crystal  symmetry  case  theory  remark  result  observed
Rb$_2$Mo$_3$As$_3$  P-6m2  -  r2SCAN+rVV10, from the Fermi surface  -  average plasma frequency 1.57 eV  -
SrAg$_2$Sb$_2$  I4/mmm  -  r²SCAN  -  magnetization M 0.00 μB per atom  -
NH$_4$Na$_2$I$_3$  Imm2  -  r²SCAN  -  volume 23.6 Å^3/atom  -
Ba$_2$Cu$_2$I  P-6m2  -  PBEsol  -  intrinsic resistivity at 300 K 56.1 micro-ohm cm  -
MgPo6Te2  P4/nmm  -  r²SCAN  -  volume 37.4 Å^3/atom  -
Cs$_4$NaBiSe  R3m  -  HSE06  -  calculated energy gap 0.95 eV  -
Na2MgSnTe4  I-4  -  r2SCAN+rVV10  -  volume 36.0 Å^3/atom  -
Hf$_3$Ru$_2$RhSn$_3$  P-62m  -  r²SCAN  -  volume 18.4 Å^3/atom  -
lithium superoxide  C2/m  -  derived from perturbation theory for the dielectric response (r2SCAN)  -  in-plane birefringence 0.412  -
Tl$_4$BaS$_3$  I4/mcm  -  r²SCAN  -  average electron effective mass 0.27 mₑ  -
Co$_2$TeO$_6$  P-31m  -  r²SCAN  -  calculated energy gap 0.14 eV  -
Tl$_2$CaO$_2$  R-3m  -  r²SCAN  -  average electron effective mass 0.68 mₑ  -
In5Sn3  Cmcm  -  r²SCAN  -  mass per unit volume 6.03 g cm⁻³; cohesive energy 2.68 eV per atom; DOS(E$_F$) 0.293 per eV per atom  -
Na$_2$GeWN$_4$  Pc  -  r²SCAN  -  volume 14.3 Å^3/atom  -
RbSrI$_3$  R-3  -  r2SCAN+rVV10  -  heat of formation -1.83 eV per atom  -
indium monoiodide  Cmcm  -  r2SCAN+rVV10  -  mass per unit volume 5.58 g cm⁻³; energy relative to the most stable decomposition products -50 meV per atom; cohesive energy 2.57 eV per atom  density 5.32 g/cm³ (orthorhombic, 298 K), cohesive energy 2.35 eV per atom
LiPdH  P4/mmm  -  phonons alone in PBEsol, at 300 K  -  electron λ$_{mfp}$(300 K) 30.1 nm  -
alpha-silver vanadium trioxide  C2/c  -  G0W0 with the Bethe-Salpeter equation (from r2SCAN)  -  energy of the lowest-lying direct excitonic state at the G₀W₀+BSE level 2.90 eV; calculated E$_b$ of the optical-gap exciton 0.61 eV  -
Sr$_5$Ta$_4$O$_{15}$  P-3c1  -  HSE06  -  calculated minimum vertical gap between the valence and conduction bands 4.95 eV  Sr5Ta4O15 (P-3m1): band gap 4.75 eV (powder)
CsRh$_3$PbS$_2$  R-3m  -  PBEsol  -  volume 25.8 Å^3/atom  -
NaLi$_5$Sb$_2$  R3m  -  HSE06  -  calculated energy gap 1.17 eV  -
potassium iodate  Pc  -  r2SCAN+rVV10  -  volume 17.1 Å^3/atom  KIO3 (P1): volume 17.76 Å³/atom (diffraction)
boron trisulfide  R-3c  -  r2SCAN with independent particles and HSE06's gap, at long wavelengths  -  zero-frequency birefringence at the independent-particle level 0.759; n(0) (IPA) 2.32  -
PaBO$_4$  I4$_1$/amd  -  r²SCAN  -  magnetization M 0.00 μB per atom  -
titanium(IV) oxide  C2/m  -  PBEsol  without LO-TO splitting  ω$_{max}$(Γ) 793 1/cm  TiO2 (P42/mnm): highest zone-centre phonon 828 cm⁻¹ (300 K, polarised Raman)
indium antimony telluride  P-3m1  -  r²SCAN  -  hyperbolic window width ΔE 0.00 eV; C* value in CIELAB colour space 7; CIELAB lightness 81; redness (a*) -7; yellowness (b*) -1; smallest eigenvalue of the plasma frequency tensor 5.58 eV  -
PbBrCl$_3$  C2/m  -  DD-RSH-CAM with spin-orbit coupling  -  calculated energy gap 4.08 eV  -
Sn(NH$_2$)$_2$F$_2$  C2/m  -  HSE06  -  calculated minimum vertical gap between the valence and conduction bands 4.81 eV  -
Sr$_4$Ga$_3$Al$_3$O$_{12}$Te  P-43n  -  r²SCAN  -  volume 18.7 Å^3/atom  -
barium diiodide  P-62m  -  r²SCAN  -  heat of formation -2.09 eV per atom  BaI2 (Pnma): formation enthalpy -602 kJ/mol (298 K)
bismuth thiobromide  P3m1  -  G0W0 with spin-orbit coupling  -  calculated energy gap 1.68 eV  BiSBr (Pnma): optical gap 1.96 eV (optical absorption)
MgIBr  P3m1  temperature: 300, carriers: holes, doping: 19  r2SCAN's bands with HSE06's correction to the gap (with spin-orbit coupling)  -  calculated band gap with SOC 3.89 eV  -